DFT results

Calculations on Be1 C2 Ca1 O6 (P-4, no. 81) with r2SCAN yield a bulk modulus of 36 GPa.
With r2SCAN, we obtain for Pb1 Sr1 Y1 (I4/mmm, no. 139) (no spin) a bulk modulus of 36 GPa.
Calculations on Co1 Ni2 Sc2 Si5 (Ibam, no. 72) with r2SCAN yield a bulk modulus of 156 GPa.
With r²SCAN+rVV10, we obtain for Bi2 Cl1 Lu1 O4 (P4/mmm, no. 123) a bulk modulus of 86 GPa.
With PBE, we obtain for Be5 Fe1 (F-43m, no. 216) (no spin) a bulk modulus of 150 GPa.
Calculations on Al1 Mo1 O4 (C2/m, no. 12) with r²SCAN+U yield a bulk modulus of 187 GPa.
Calculations on Bi1 Sc1 Se3 (C2/m, no. 12) with r²SCAN+rVV10 yield a bulk modulus of 24 GPa.
With r²SCAN+rVV10, we obtain for Bi2 Cd1 Se4 (C2/m, no. 12) a bulk modulus of 37 GPa.
With r²SCAN+U, we obtain for murdochite-type Ni6MnO8 a bulk modulus of 185 GPa.
Calculations on Bi3 Cl3 Eu1 O4 (I4mm, no. 107) with r²SCAN+rVV10 yield a bulk modulus of 65 GPa.
With r2SCAN, we obtain for Al3 Be1 Hf2 (R-3m, no. 166) a bulk modulus of 129 GPa.
With r²SCAN+rVV10, we obtain for Br4 Cu2 Mg1 (P-42m, no. 111) a bulk modulus of 29 GPa.
Calculations on Co3 Na3 Ni11 O28 (P1, no. 1) with r²SCAN+rVV10 yield a bulk modulus of 87 GPa.
With PBE, we obtain for beta-PtO2 (Pnnm, no. 58) a bulk modulus of 205 GPa. When PtO2 (Pa-3) is measured, the bulk modulus is 314 GPa.
Calculations on Eu1 N2 Nb1 (R-3m, no. 166) with PBE yield a bulk modulus of 199 GPa.
With r2SCAN, we obtain for C2 Ni1 Ta2 (Immm, no. 71) a bulk modulus of 306 GPa.
With r2SCAN, we obtain for cotunnite TiO2 a bulk modulus of 169 GPa. Measurements on TiO2 (rutile, P42/mnm) find a bulk modulus of 222 GPa (298 K).
With r²SCAN+rVV10, we obtain for Li2 O6 Si1 Te1 (P-31c, no. 163) a bulk modulus of 114 GPa.
With r2SCAN, we obtain for Al2 Co1 Fe1 (I4/mmm, no. 139) a bulk modulus of 157 GPa.
Calculations on Ni2Ga (Pnma) (no spin) with r2SCAN yield a bulk modulus of 192 GPa.
With r²SCAN+rVV10, we obtain for TlAl2AsO6 (P312) a bulk modulus of 84 GPa.
With r2SCAN, we obtain for Mn1 Rh1 (Pm-3m, no. 221) a bulk modulus of 174 GPa.
Calculations on Ga2 Se4 Zn1 (P-42m, no. 111) with r²SCAN+rVV10 yield a bulk modulus of 52 GPa. In the lab, Ga2 Se4 Zn1 (defect stannite, I-42m) shows a bulk modulus of 47 GPa (powder, 300 K, high-pressure X-ray diffraction).
With r2SCAN, we obtain for MgBe2O3 (Cmc21) a bulk modulus of 186 GPa.